First-principles data

crystal  space group  system  theory  result  observed
ZnInGaSe3Te  P1  +1.2% uniaxial strain along [100]  DFT-r2SCAN  theoretical energy gap 1.52 eV  -
Cl6PtS2  P-1  external pressure of 2 GPa  rev-vdW-DF2  theoretical min. direct gap 1.591 eV  -
Si3Sn5  P-4m2  [110]–[001] shear strain: +2.25%  DFT (LDA)  electronic density of states near the Fermi level (within about 0.2 eV) 0.112 states/eV per atom  -
Ge2K2O7PbSr  P3  -  DFT-PBEsol  theoretical min. direct gap 3.372 eV  -
WMo  Cmm2  -  DFT-r2SCAN  first-shell W bond distance (max.) 2.745 angstrom  -
HfO8Sn3  C222  -  SevenNet-l3i5+D3(BJ) (machine-learned potential)  VRH shear modulus G 44.28 GPa; isotropic Young's modulus in the Voigt–Reuss–Hill (VRH) scheme 121.3 GPa; Poisson's ratio (Voigt–Reuss–Hill average) 0.370; aggregate compressional wave velocity V_P 5.721 km s⁻¹; transverse elastic wave velocity in the polycrystal 2.600 km s⁻¹; θ_D^el 362.1 K  -
Ta11W  Cmmm  -  DFT-r2SCAN  electronic density of states near the Fermi level (within about 0.4 eV) 1.168 states/eV per atom  -
As2CuTb  P4/nmm  under biaxial strain of -0.75% in the (001) plane  SevenNet-l3i5 (machine-learned potential)  volume per atom 18.8 Å3/atom  unstrained As2CuTb (P4/nmm): volume 18.83 Å³/atom (293 K, diffraction)
GaIn2N4Y  Amm2  -  PET-OMat-S (machine-learned potential)  bulk modulus B_0 117 GPa  -
Pt3Al  Pm-3m  +2% biaxial strain in the (111) plane, other dimensions held  HSEsol  theoretical energy gap 0.00 eV  -
NiPd2  I4/mmm  AFM, alternating (001) planes  PBEsol+SOC  net magnetic moment μ 0.00 μB per atom  -
P2ScTi  P4/mmm  -  DFT-PBEsol  lowest zone-centre optic mode frequency (negative when imaginary) 150.2 cm^-1  -
WMoRu5Ag  Amm2  +0.8% biaxial strain in the (001) plane  DFT-PBEsol  volume per atom 14.2 Å3/atom  -
Cu3Au-type CrPt3  -  -  DFT-PBEsol  net magnetic moment μ 0.65 μB per atom  saturation moment per atom 0.63 μB (spontaneous magnetization)
LaZn2In  Pmma  -  DFT-PBEsol  volume per atom 21.5 Å3/atom  -
Sr2La2ZnW2O12  R-3  -  DFT-HSE06  E_f -2.81 eV/atom  -